Computed values

Within PBEsol, intermetallic Fe$_{13}$Sn$_{3}$ (Pm$\bar{3}$m) (at 2.5 GPa) is found to have a net magnetic moment μ of 1.75 μB per atom.

Within PBE, Co$_{2}$NiSi$_{6}$ (cobalt nickel silicide) (Immm) (at 15 GPa) is found to have an atomic volume of 12.0 Å^3/atom.

chalcopyrite CuInTe$_{2}$ (+0.75% biaxial strain in the (100) plane) was studied in SevenNet-l3i5 (machine-learned potential), where its E(ε) − E(0) equals 0.506 meV/atom and its avg. in-plane stress (+ = tension) equals 0.344 GPa.

Within PBEsol+D3(BJ), tetragonal SnO (+1.5% biaxial strain in the (001) plane) is found to have a density of states within about 0.2 eV of the Fermi energy of 0.058 states/eV per atom, an E(ε) − E(0) of 3.466 meV/atom and an avg. in-plane stress (+ = tension) of 2.511 GPa.

Within r²SCAN, ScGaO$_{3}$ (scandium gallium oxide) (Cm) (-0.8% biaxial strain in the (010) plane) is found to have an E(ε) − E(0) of 1.568 meV/atom and an avg. in-plane stress (+ = tension) of -2.824 GPa.

Within SevenNet-0+D3(BJ) (machine-learned potential), AuBiAsBr (R3m) is found to have a lowest zone-centre optic mode frequency (negative when imaginary) of -62.95 cm^-1.

Within LDA, an ultrathin sheet of ZrPI (+2% biaxial strain in its plane) (remark: doubtful) is found to have an ionization potential (IP) of 6.64 eV.

Within PBEsol, In$_{2}$NAs (P3m1) (-1% biaxial strain in the (10-10) plane) is found to have a calculated energy band gap of 0.00 eV.

Within PET-OMat-S (machine-learned potential), PtPdNi2Si4 (Pm) (+0.8% biaxial strain in the (001) plane) is found to have an atomic volume of 13.8 Å^3/atom.

intermetallic PdCuCo$_{4}$ (P4/mmm) was studied in PBE, where its net magnetic moment μ equals 1.33 μB per atom.

Within LDA, Al5InSb6 (P31m) is found to have a lattice constant a of 7.546 Å, a lattice constant c of 7.178 Å, a calculated density of 4.599 g/cc, a mean distance to the closest neighbouring atom of 2.661 Å, a shortest Sb–neighbor distance in the first coordination shell of 2.637 Å and a longest Sb–X distance (X = first-shell neighbor) of 2.795 Å.

hexagonal-diamond Ge (P63/mmc) was studied in PBEsol, where its atomic volume equals 22.8 Å^3/atom. Measurements on Ge (Fd-3m) find a volume of 22.63 Å³/atom (diffraction).